Simulation summary

Experiment gives BaHgO2 (P6322) a volume of 20.59 Å³/atom (diffraction). Calculations on BaHgO2 in R-3m with PET-OMAD-S (machine-learned potential) yield a V/N of 23.5 Å³ per atom.
Calculations on Ta2Si in I4/mcm (at 12 GPa) with PET-OMAD-S (machine-learned potential) yield a V/N of 15.0 Å³ per atom.
Calculations on TaVC in P3m1 with LDA yield a V/N of 12.0 Å³ per atom.
When RbYS2 (R-3m) is measured, the volume is 26.95 Å³/atom (302 K, diffraction). Calculations on RbYS2 in R-3m with GGA-PBEsol yield a V/N of 26.4 Å³ per atom.
Experimentally, AuAl2 (Fm-3m) at ambient pressure has a volume of 18.00 Å³/atom (diffraction). With MACE-MPA-0 (machine-learned potential), we obtain for purple plague (AuAl2) (2.5 GPa) a V/N of 18.1 Å³ per atom.
Experimentally, unstrained Li3P (P63/mmc) has a volume of 14.63 Å³/atom (167 K, diffraction). Calculations on hexagonal Li3P ((0001) biaxial strain, ε = -1%) with PBEsol+D3 yield a V/N of 13.7 Å³ per atom.
Experimentally, unstrained MoP (P-6m2) has a volume of 14.35 Å³/atom (diffraction). Calculations on MoP in P-6m2 (+0.8% [0001] uniaxial strain) with r²SCAN yield a V/N of 14.5 Å³ per atom.
Experimentally, BaMg2Sb2 (P-3m1) at ambient pressure has a volume of 31.92 Å³/atom (diffraction). Calculations on BaMg2Sb2 in P-3m1 (4.5 GPa) with LAK yield a V/N of 30.5 Å³ per atom.
When CaWO4 (I41/a) is measured, the volume is 13.03 Å³/atom (diffraction). With PET-OMAD-S (machine-learned potential), we obtain for CaWO4 in I41/a a V/N of 12.8 Å³ per atom.
Calculations on Ge3Si5 in P-4m2 with GGA-PBEsol yield a V/N of 20.9 Å³ per atom.
With r²SCAN, we obtain for HfTiO4 in I41/amd a V/N of 12.1 Å³ per atom.
With GGA-PBEsol, we obtain for PtBiSe in P213 a V/N of 22.3 Å³ per atom.